Simulation summary

- CuO [R3m]: DFT (r2SCAN) lattice parameter a 3.118 angstrom, c-axis lattice parameter 23.84 angstrom, crystal density 5.921 g/cm3, mean distance to the closest neighbouring atom 1.916 angstrom [lab value: CuO (C2/c): density 6.45 g/cm³ (298 K)]
- RbReO4 [I41/a]: DFT (r2SCAN) lattice parameter a 5.889 angstrom, c-axis lattice parameter 12.99 angstrom, crystal density 4.947 g/cm3, mean distance to the closest neighbouring atom 1.927 angstrom, minimum distance from Rb to its nearest neighbors 2.913 angstrom, distance from rubidium to the furthest atom in its first coordination sphere 2.994 angstrom [lab value: a = 5.803, c = 13.167 Å (scheelite), density 4.99 g/cm³ (H0_4)]
- CaLaSe2 [P4/mmm], +0.75% biaxial strain in the (001) plane: DFT (r2SCAN) lattice parameter a 4.297 angstrom, c-axis lattice parameter 6.031 angstrom, crystal density 5.024 g/cm3, mean distance to the closest neighbouring atom 3.015 angstrom, minimum distance from Ca to its nearest neighbors 3.015 angstrom, distance from calcium to the furthest atom in its first coordination sphere 3.038 angstrom
- As3MoNb [C2/m, monoclinic]: DFT (r2SCAN) lattice parameter a 13.95 angstrom, b-axis lattice constant 3.304 angstrom, c-axis lattice parameter 10.05 angstrom, crystal density 7.425 g/cm3, mean distance to the closest neighbouring atom 2.527 angstrom, lattice angle β of the conventional cell 127.0 °
- Bi2O6W [Aea2, orthorhombic], under biaxial strain of +1% in the (100) plane: hybrid DFT (HSE06) lattice parameter a 5.468 angstrom, b-axis lattice constant 16.86 angstrom, c-axis lattice parameter 5.599 angstrom, crystal density 8.981 g/cm3, mean distance to the closest neighbouring atom 1.959 angstrom, minimum distance from O to its nearest neighbors 1.779 angstrom [lab value: Bi2O6W (Aea2): a = 5.461 Å (nanostructure, powder XRD, on the paper's own axes); unstrained Bi2O6W (Pca21): density 9.5 g/cm³]
- PbS [Cmcm, orthorhombic], at 6 GPa: r2SCAN+rVV10 lattice parameter a 3.996 angstrom, b-axis lattice constant 11.12 angstrom, c-axis lattice parameter 4.183 angstrom, crystal density 8.549 g/cm3, mean distance to the closest neighbouring atom 2.661 angstrom, minimum distance from Pb to its nearest neighbors 2.661 angstrom [lab value: PbS (cubic, Fm-3m) at ambient pressure: density 7.6 g/cm³ (298 K)]
- F6Rb3Sb [R3, rhombohedral], under biaxial strain of +1% in the (0001) plane: hybrid DFT (HSE06) lattice parameter a 6.936 angstrom, c-axis lattice parameter 15.61 angstrom, crystal density 3.771 g/cm3, mean distance to the closest neighbouring atom 2.356 angstrom, minimum distance from F to its nearest neighbors 2.056 angstrom, distance from fluorine to the furthest atom in its first coordination sphere 2.328 angstrom
- C13H11Br2N2Sb [Cm, monoclinic], under biaxial strain of -0.8% in the (001) plane: DFT (r2SCAN) lattice parameter a 7.950 angstrom, b-axis lattice constant 16.45 angstrom, c-axis lattice parameter 5.802 angstrom, crystal density 2.105 g/cm3, mean distance to the closest neighbouring atom 1.292 angstrom, minimum distance from Br to its nearest neighbors 2.737 angstrom [lab value: C13H11Br2N2Sb (Cm): a = 7.781, b = 16.546, c = 5.573 Å (single crystal, 120 K, single-crystal X-ray diffraction, on the paper's own axes)]
- Al2Ga2InP5 [I-4m2, tetragonal], under biaxial strain of -4.5% in the (001) plane: DFT (PBEsol) lattice parameter a 3.738 angstrom, c-axis lattice parameter 28.93 angstrom, crystal density 3.806 g/cm3, mean distance to the closest neighbouring atom 2.346 angstrom, minimum distance from Al to its nearest neighbors 2.341 angstrom, distance from aluminum to the furthest atom in its first coordination sphere 2.343 angstrom
- SbSe2 [C2/m, monoclinic], under biaxial strain of -2% in the (001) plane: HSE06+D3 lattice parameter a 15.88 angstrom, b-axis lattice constant 3.966 angstrom, c-axis lattice parameter 12.44 angstrom, crystal density 5.694 g/cm3, mean distance to the closest neighbouring atom 2.501 angstrom, minimum distance from Se to its nearest neighbors 2.347 angstrom
- Al3Ni4W [I4/mmm, tetragonal], under uniaxial strain of +2% in the [001] direction: DFT (r2SCAN) lattice parameter a 4.149 angstrom, c-axis lattice parameter 11.48 angstrom, crystal density 8.390 g/cm3, mean distance to the closest neighbouring atom 2.511 angstrom, minimum distance from Al to its nearest neighbors 2.501 angstrom, distance from aluminum to the furthest atom in its first coordination sphere 2.934 angstrom
- V5Al4 [I4/mmm], +1% biaxial strain in the (110) plane: DFT (r2SCAN) lattice parameter a 8.680 angstrom, c-axis lattice parameter 3.410 angstrom, crystal density 4.689 g/cm3, mean distance to the closest neighbouring atom 2.599 angstrom, minimum distance from V to its nearest neighbors 2.571 angstrom, distance from vanadium to the furthest atom in its first coordination sphere 2.975 angstrom